compound & symmetry & case & method & remark & result & experiment \\
\hline
orthorhombic In₂AlGaAs₃Sb & Amm2 & Amm2 ordered phase, 100% dissimilar pairs & PBEsol & - & volume 27 Å3/atom & - \\
zirconium disulphide & P$\bar{3}$m1, No. 164 & - & LDA & without LO-TO splitting & maximum zone-center phonon frequency (no LO-TO splitting) 331 1/cm & highest zone-centre phonon = 332.7 cm⁻¹ (1T trigonal (phase I), powder, Raman scattering) \\
MnCoV2O6 & R3 & - & PBE+U & - & calculated gap between occupied and unoccupied bands at the sampled k-points (may overestimate the band gap, reported as 0 below 0.1 eV) 0.15 eV & - \\
SnZrSSe$_{3}$ & - & freestanding sheet & HSEsol & doubtful: the gap is so narrow that the bands may be crossed or inverted & calculated lowest direct band-gap energy E$_{dir}$ 1.064 eV & - \\
NiPtCo$_{2}$Si$_{4}$ & Pm, No. 6 & - & SevenNet-0 (machine-learned potential) & - & G$_{Hill}$ 54.63 GPa; VRH-averaged elastic modulus E 148.4 GPa; isotropic Poisson ratio (VRH) 0.359; polycrystalline longitudinal sound velocity 5.603 km/s; polycrystalline transverse sound velocity 2.630 km/s; Debye temperature derived from elastic moduli 377.6 K & - \\
Sn$_{3}$ZrS$_{8}$ & C2/m, No. 12 & uniaxial strain ∥ [010]: +0.5% & PBE+D3(BJ) & - & elastic strain energy 0.201 meV atom⁻¹; longitudinal stress in uniaxial tension (+) or compression (−) 0.603 GPa & - \\
Mg$_{4}$SiGe & R$\bar{3}$m, No. 166 & - & PET-MAD-S 1.6 (machine-learned potential) & - & lowest optical phonon frequency at Γ (imaginary shown as negative) 114.2 1/cm & - \\
WGe2 & I4/mmm & - & PBE & without LO-TO splitting & maximum zone-center phonon frequency (no LO-TO splitting) 261 1/cm & - \\
In$_{2}$Bi$_{2}$As$_{3}$Br$_{3}$ & - & freestanding sheet & LDA & doubtful & EA 5.2 eV & - \\
PtTi$_{3}$Si$_{4}$ & Pm, No. 6 & uniaxial strain ∥ [001]: -4.5% & PBE & - & D(E) averaged from about 0.2 eV below to about 0.2 eV above E$_{F}$ 0.642 states/eV per atom & - \\
lanthanum copper oxysulfide & P4/nmm, No. 129 & +2% equibiaxial strain in (001) & GW (G0W0 from PBE) & - & calculated lowest direct band-gap energy E$_{dir}$ 2.696 eV & unstrained LaCuOS (ZrCuSiAs type, P4/nmm): band gap = 3.1 eV \\
LaScO3 & P3m1 & - & GW (G0W0 from PBE) & - & calculated E$_{gap}$ 5.4 eV & LaScO3 (Pnma): band gap = 6.0 eV (onset of optical conductivity) \\
Ge$_{2}$CrWTe$_{6}$ & - & freestanding sheet & r2SCAN & - & largest on-site spin moment 3.026 Bohr magnetons & - \\
Ti$_{5}$Hf$_{3}$N$_{8}$ & P$\bar{4}$m2, No. 115 & - & SevenNet-l3i5 (machine-learned potential) & - & Debye temperature derived from elastic moduli 585.4 K & - \\
TiGe$_{2}$O$_{6}$ & C2, No. 5 & uniaxial strain ∥ [001]: +1.5% & optB88-vdW & - & calculated E$_{gap}$ 4.1 eV & - \\
double perovskite InNaCs$_{2}$F$_{6}$ & - & - & PBEsol & without LO-TO splitting & maximum zone-center phonon frequency (no LO-TO splitting) 471 1/cm & - \\